crystal	symmetry	case	theory	remark	E_form [eV/atom]	expt.
ordered Hf₀.₇₅Zr₀.₂₅Te₁.₂₅Se₀.₇₅	Cm, No. 8	-	PBE+D3(BJ)	-	-1.01	-
Au4In4SnSb3	Amm2	-	SCAN	doubtful: it includes the strain energy of another functional's geometry	-0.21	-
ordered Sn₀.₂₅Ge₀.₇₅O₂	Immm, No. 71	-	SevenNet-l3i5 (machine-learned potential)	-	-1.58	-
RuIr₃O₈	Cmmm, No. 65	-	MACE-MPA-0 (machine-learned potential)	-	-1.00	-
In2TeSe	C2/m	sheet, 1 layer	rev-vdW-DF2	-	-0.24	-
Al₂InB₃Sb₆	Cm, No. 8	-	DFT-PBEsol	-	0.37	-
Cd₃S₂Se	C2/m, No. 12	-	optB88-vdW	-	-0.66	-
W4Se3Te5	Pm	-	PBE+D3(BJ)	-	-0.20	-
MgCuO₂	I4₁/amd, No. 141	-	DFT (LDA)	-	-1.92	-
ordered SrZr₀.₅Ti₀.₅O₃	P4/mmm, No. 123	-	DFT-PBEsol	-	-3.31	-
ordered In₀.₅Ga₀.₅AlO₃	Cm, No. 8	-	r2SCAN+D4	doubtful: it includes the strain energy of another functional's geometry	-2.61	-
A15 triniobium aluminide	-	-	DFT (LDA)	-	-0.18	formation enthalpy -77 kJ/mol (powder, 298 K, Knudsen effusion vapour pressure)
ordered Cd₀.₅Hg₀.₅Se₀.₅Te₀.₅	R3m, No. 160	-	RPBE	doubtful: it includes the strain energy of another functional's geometry	-0.36	-
WTiRu₂O₈	Cmm2, No. 35	-	DFT (LDA)	doubtful: it includes the strain energy of another functional's geometry	-2.28	-
ordered SnMg₀.₂₅Cd₀.₇₅O₂	-	free-standing 2D crystal	WC	doubtful: it includes the strain energy of another functional's geometry	-1.13	-
cadmium ferrite (CdFe₂O₄)	-	-	DFT-PBE	doubtful	-1.15	formation enthalpy -1065 kJ/mol (298 K)
Bi₇Si	Pm3̄m, No. 221	-	DFT-r2SCAN	-	0.26	-
ordered PtSe₀.₂₅S₁.₇₅	P3m1, No. 156	free-standing 2D crystal, 1L nanosheet	PBE+D3(BJ)	-	-0.32	-
Cs2PbSnBrCl5	I4mm	-	DFT-r2SCAN	-	-1.66	-
GeCrTe₃	-	free-standing 2D crystal	revPBE	doubtful: it includes the strain energy of another functional's geometry	-0.20	-
InAl3O6	R3	-	DFT-PBE	doubtful: it includes the strain energy of another functional's geometry	-2.56	-
indium(III) oxide	C2/m, No. 12	-	DFT-PBE	-	-1.47	In2O3 (Ia-3): formation enthalpy -930.9 kJ/mol (298 K)
PbGe	F4̄3m, No. 216	-	PET-OMat-S (machine-learned potential)	-	0.25	-
Na₃Sc₃Ag₆As₄P₂	P321, No. 150	-	PET-MAD-S 1.6 (machine-learned potential)	-	-0.64	-
chalcopyrite silver thiogallate	-	-	DFT-PBEsol	doubtful: it includes the strain energy of another functional's geometry	-0.52	formation enthalpy -302.8 kJ/mol, or -0.7846 eV/atom (298 K, EMF)
ordered Sn₀.₅Si₀.₂₅Ge₀.₂₅O₂	P1, No. 1	-	SevenNet-0 (machine-learned potential)	-	-1.78	-
Y₃Al₂InN₆	P3m1, No. 156	-	SevenNet-0 (machine-learned potential)	-	-1.06	-
MoSiC₂	R3m, No. 160	-	PET-OMAD-S (machine-learned potential)	-	0.25	-
Sb₂Se₂Te	R3m, No. 160	-	DFT (LDA)	doubtful: it includes the strain energy of another functional's geometry	-0.21	-
SnSiGe2	Pm	-	DFT-PBEsol	-	0.07	-
CoIrSi2	Pmn21	-	rSCAN	doubtful: it includes the strain energy of another functional's geometry	-0.53	-
Yb₄S₃O	Pm3̄m, No. 221	-	revTPSS	-	-2.42	-